First-principles data

Within PBEsol, CdHg3S4 (space group P-43m) (+1.5% biaxial strain parallel to (110)) is found to have a strain energy per atom of 2.842 meV per atom and an average in-plane stress (tensile positive) of 1.272 GPa. Ag2GeSTe2 (space group Cmc21) (-0.8% uniaxial deformation along [100]) was studied in r²SCAN, where its length of lattice vector a equals 13.09 Å, its b-axis length equals 7.420 Å, its c-axis lattice parameter equals 6.880 Å, its ρ equals 5.722 g/cm³, its mean nearest-neighbour (NN) spacing equals 2.470 Å and its distance from silver to the closest atom in its first coordination shell equals 2.545 Å. Within PET-OMat-S (machine-learned potential), Co2Pb2Ti3Zr (space group Pm) (remark: without LO-TO splitting) is found to have a maximum zone-center phonon frequency (no LO-TO splitting) of 269 cm-1. Within PBEsol, Br5FeRb2 (space group I4mm) (remark: not the ground state) is found to have a net spin moment of 0.62 μB/atom. Within MN15, InAl4BAs6 (space group Cm) is found to have a theoretical E_g of 2.41 eV. VCu (space group P4/mmm) was studied in WC, where its mean atomic volume equals 12.1 Å^3/atom. Within r²SCAN, AlBi2FeO6 (space group P4/mmm) is found to have a length of lattice vector a of 5.413 Å, a c-axis lattice parameter of 3.839 Å, a ρ of 8.810 g/cm³ and a mean nearest-neighbour (NN) spacing of 2.045 Å. Within HSE06, CrO8Sn2Ta (space group Immm) is found to have a net spin moment of 0.25 μB/atom. Within HSEsol, AsCu3S4 (space group Pc) is found to have a theoretical E_g of 0.00 eV. In experiments on AsCu3S4 (Pmn21), the band gap is 1.24 eV. Within MACE-MPA-0 (machine-learned potential), BeZnHgSe3 (space group Cm) is found to have a lowest zone-center optical phonon frequency (negative if imaginary) of 42.42 cm-1. Within HSE06, Cu2NaS4V (space group P-42m) is found to have a ρ of 2.693 g/cm³, a mean nearest-neighbour (NN) spacing of 2.281 Å, a length of lattice vector a of 5.439 Å, a c-axis lattice parameter of 6.861 Å and an average S-site bond length (3 nearest neighbors) of 2.259 Å. Cu2GeS3 (space group Cm) was studied in MACE-MPA-0 (machine-learned potential), where its mean atomic volume equals 18.8 Å^3/atom.